DFT results

## tetragonal MnCoAl<sub>2</sub> (space group P4/mmm, #123), (110) face, slab thickness = 4.0 Å
DFT (r2SCAN) results
density of states within about 0.2 eV of the Fermi level: 0.646 states/eV per atom
spin polarisation near the Fermi level: -39.36 %
largest spin moment on one atom: 3.575 μB

## CaC<sub>2</sub>-I, (110) face, slab thickness = 10.8 Å
HSE06@PBE results
electron affinity: 3.0 eV

## Fe2P-type Pt<sub>2</sub>Ge
DFT (r2SCAN) results
lattice constant a: 6.721 Å
lattice constant c: 3.566 Å
density: 16.53 g/cm³
mean distance to the nearest neighbour: 2.484 Å
mean distance from Pt to its 10 nearest neighbours: 2.777 Å
measured: a = 6.67, c = 3.52 Å (C22)

## 211 MAX phase Zr<sub>2</sub>AlC, (11-20) face, slab thickness = 8.2 Å
PET-MAD-S 1.6 (machine-learned potential) results
surface energy: 2.1 J/m²

## La5YO9 (space group Cm), neutral La vacancy (site 1 of 5), 45-atom cell
DFT (r2SCAN) results
mean outward shift of the defect site's first shell of neighbours: 0.285 Å
largest shift of a host atom: 0.994 Å

## monoclinic CaSc<sub>2</sub>Te<sub>2</sub>Se<sub>2</sub> (space group P2/m, #10)
PET-OMat-S+D3(BJ) (machine-learned potential) results
bulk modulus: 44 GPa

## monoclinic Ba<sub>3</sub>HfZr<sub>2</sub>O<sub>9</sub> (space group P2/m, #10)
DFT (PBEsol) results
theoretical widest gap near the Fermi level: 3.210 eV
theoretical gap between filled and empty levels: 3.210 eV

## trigonal MoSTe (space group P-3m1, #164), free-standing 2D crystal, 5-layer
LAK results
remark: doubtful
electron affinity: 3.4 eV

## trigonal ordered Cd<sub>0.5</sub>Zn<sub>0.5</sub>O (space group P3m1, #156), neutral Cd-site vacancy (V<sub>Cd</sub>) (site 3 of 3), relative to the pure elements, supercell of 36 atoms
DFT (PBEsol) results
formation energy: 4.9 eV

## orthorhombic TiWSi<sub>4</sub> (space group F222, #22), (110) face, slab thickness = 6.1 Å
optB88-vdW results
theoretical band gap: 0.0 eV

## cubic K2SiF6 (space group Fm-3m), Rb substituting for K, 1 in 8
DFT (r2SCAN) results
substitution energy: 0.0 eV

## monoclinic LaLuTaAsO<sub>8</sub> (space group Cm, #8)
MACE-MPA-0 (machine-learned potential) results
shear modulus (Hill average): 74.59 GPa
Young's modulus (Hill average): 193.2 GPa
highest zone-centre vibration of the computed cell: 805.7 cm⁻¹
Poisson's ratio (Hill average): 0.295
longitudinal speed of sound in a polycrystal: 5.828 km/s
transverse speed of sound in a polycrystal: 3.144 km/s

## orthorhombic ZrTaSi<sub>4</sub> (space group F222, #22), (110) face, slab thickness = 8.5 Å
DFT (PBEsol) results
mean distance to the nearest neighbour: 2.546 Å
distance between the film's outermost nuclei: 7.707 Å
shortest distance between two atoms: 2.474 Å

## trigonal NbMoAs<sub>2</sub> (space group P-3m1, #164), Sn atom occupying an As lattice site (Sn<sub>As</sub>) (site 2 of 2), 1 out of 16
DFT (PBEsol) results
substitution energy: 1.4 eV

## TaNbP2 (space group Imm2)
DFT (r2SCAN) results
bulk modulus: 204 GPa

## orthorhombic HfSiSn<sub>2</sub>O<sub>8</sub> (space group Immm, #71)
DFT (PBE) results
hole mass (harmonic mean over directions): 1.696 m_e
energy of mixing from HfSnO4 and SiSnO4 in the Cmmm structure: 35.36 meV/atom

## TaWMo2S8 (space group P3m1), neutral Ta-on-Mo antisite (site 1 of 2), 36-atom cell
r2SCAN+rVV10 results
density of states within about 0.4 eV of the Fermi level: 0.272 states/eV per atom

## monoclinic HfS<sub>3</sub> (space group P2<sub>1</sub>/m, #11), free-standing 2D crystal, 1L nanosheet
PBE+D3(BJ) results
electron affinity: 4.9 eV

## trigonal MnHgSeTe (space group P3m1, #156), (11-20) face, slab thickness = 8.8 Å
SevenNet-0 (machine-learned potential) results
remark: not the ground state
surface energy: 0.2 J/m²

## tetragonal Rb<sub>4</sub>HCl<sub>3</sub> (space group P4/mmm, #123), F atom occupying a Cl lattice site (F<sub>Cl</sub>) (site 1 of 2), 1 out of 12
DFT (PBEsol) results
substitution energy: -1.1 eV

## monoclinic ordered Ga<sub>0.6</sub>Al<sub>0.4</sub>As (space group Cm, #8), Si atom occupying an As lattice site (Si<sub>As</sub>) (site 4 of 5), 1 out of 15
PBE+D3(BJ) results
remark: doubtful: it includes the strain energy of another functional's geometry
substitution energy: 1.4 eV

## monoclinic MgAg<sub>2</sub> (space group C2/m, #12), neutral Ag-site vacancy (V<sub>Ag</sub>) (site 2 of 3), simulation box of 36 atoms
DFT (PBE) results
mean outward shift of the defect site's first shell of neighbours: -0.029 Å
largest shift of a host atom: 0.138 Å

## CuAu-ordered Ga<sub>0.5</sub>Al<sub>0.5</sub>N, neutral interstitial Li atom (Li<sub>i</sub>), relative to the pure elements, supercell of 32 atoms
PBEsol+D3 results
remark: doubtful: it includes the strain energy of another functional's geometry
formation energy: 2.0 eV

## Sn3Ge3Si2 (space group Fmm2)
optB88-vdW results
volume: 28 Å³ per atom

## Sc3InN4 (space group P21/m)
PET-OMat-S (machine-learned potential) results
volume: 12 Å³ per atom

## galena (PbS)
WC results
volume: 26 Å³ per atom
measured: volume 25.86 Å³/atom (120 K, diffraction)

## rhombohedral MoW<sub>2</sub>N<sub>3</sub> (space group R32, #155), neutral W-site vacancy (V<sub>W</sub>), relative to the pure elements, supercell of 24 atoms
DFT (r2SCAN) results
formation energy: -2.4 eV

## orthorhombic Fe<sub>2</sub>PtNi (space group Cmmm, #65), neutral Fe-site vacancy (V<sub>Fe</sub>), relative to the pure elements, supercell of 32 atoms
DFT (PBEsol) results
formation energy: 1.8 eV

## In2Ga3AlAsP5 (space group P1)
DFT (LDA) results
hole mass (harmonic mean over directions): 0.186 m_e
energy of mixing from In2Ga3AlAs6 and In2Ga3AlP6 in the C2 structure: 3.842 meV/atom

## trigonal Na<sub>2</sub>PtC<sub>2</sub> (space group P-3m1, #164), neutral C-site vacancy (V<sub>C</sub>), simulation box of 30 atoms
DFT (r2SCAN) results
mean outward shift of the defect site's first shell of neighbours: -0.279 Å
largest shift of a host atom: 0.287 Å

## orthorhombic ordered HfSi<sub>0.5</sub>Ge<sub>0.5</sub>O<sub>4</sub> (space group Immm, #71)
DFT (PBE) results
mean distance from Ge to its 6 nearest neighbours: 1.960 Å

## BaSrTi2O6 (space group Pmm2), Fe substituting for Ti (site 1 of 2), 1 in 8
DFT (r2SCAN) results
remark: doubtful: the run may have ended in a false, metastable or unconverged electronic or spin state
lattice constant a: 3.935 Å
lattice constant b: 5.579 Å
lattice constant c: 5.590 Å
mean distance from the doped site to its 6 nearest neighbours: 1.931 Å
change in volume per atom: -1.542 %